Calculated properties

With rVV10, we obtain for C3I6 (space group P-1, no. 2) a volume of 30.6 Å³ per atom. In experiments on TiTe (P63/mmc) at ambient pressure, the volume is 20.34 Å³/atom (diffraction). Calculations on NiAs-type TiTe (space group P63/mmc) (at 4.5 GPa) with r2SCAN yield a volume of 20.4 Å³ per atom. With rev-vdW-DF2, we obtain for GaGeS3 (space group P-31m, no. 162) an elastic constant C13 of 7.90 GPa, an elastic constant C33 of 34.67 GPa, an elastic constant C44 of 3.93 GPa and a Poisson's ratio (Hill average) of 0.299. With r2SCAN, we obtain for Sb5Ga3N4As4 (space group R3m) (on the lattice of In5Ga3N4As4) a mean distance to the nearest neighbour of 2.298 Å and a mean distance from the Sb site to its first shell of neighbours of 2.377 Å.